{"compound": "Al5C3N", "space_group": "P6_3mc", "system": "-3% isotropic strain within the (10-10) plane", "method": "evGW0@r²SCAN", "calculated energy band gap [eV]": 1.25, "measured": "unstrained Al5C3N (alloy, P63/mmc): band gap 2.2 eV"}